Simulation summary

| Compound | Space group | Theory | Remark | Computed band gap [eV] | measured |
|---|---|---|---|---|---|
| TaNb(PO4)3 | R3c | HSE06 | - | 1.6 | - |
| Cs<sub>2</sub>AmCl<sub>8</sub> | C2/m, No. 12 | HSE06 | - | 2.1 | - |
| Ag<sub>2</sub>Se | Pnma, No. 62 | HSE06 | - | 0.3 | Ag2Se (P212121): band gap 0.07 eV (approximate) |
| Rb<sub>2</sub>TlNbS<sub>4</sub> | I-4, No. 82 | r²SCAN+rVV10 | - | 1.8 | - |
| CoPa2S6 | P21/c | HSE06 | - | 1.1 | - |
| La<sub>3</sub>Ru<sub>2</sub>Sn<sub>2</sub> | Immm, No. 71 | r2SCAN | - | 0.0 | - |
| SrGeF<sub>6</sub> | R-3m, No. 166 | r2SCAN | - | 6.8 | - |
| NaBiCu<sub>2</sub>F<sub>8</sub> | I422, No. 97 | HSE06 | - | 4.9 | - |
| MnCoP<sub>2</sub> | Pmn2<sub>1</sub>, No. 31 | HSE06 | - | 0.0 | - |
| Rb<sub>2</sub>Pd<sub>4</sub>U<sub>6</sub>S<sub>17</sub> | P4/mnc, No. 128 | HSE06 | - | 1.7 | - |
| BaLaCrO<sub>4</sub> | I4mm, No. 107 | HSE06 | - | 3.8 | - |
| MgRuIr2 | P4/mmm | r2SCAN | - | 0.0 | - |
| Na<sub>3</sub>PmTb<sub>2</sub>Te<sub>6</sub> | C2/m, No. 12 | HSE06 | 4f levels left out | 1.7 | - |
| high-pressure clinoenstatite (MgSiO<sub>3</sub>) | - | HSE06 | - | 6.6 | MgSiO3 (enstatite, Pbca): band gap 8.8 eV (300 K, normal-incidence specular reflectance) |
| pyrochlore Pr<sub>2</sub>Ru<sub>2</sub>O<sub>7</sub> | - | HSE06 | 4f levels left out | 1.6 | band gap 0.25 eV (at an unstated temperature, from the optical conductivity) |
| K6Be8O11 | P-1 | HSE06 | - | 5.2 | - |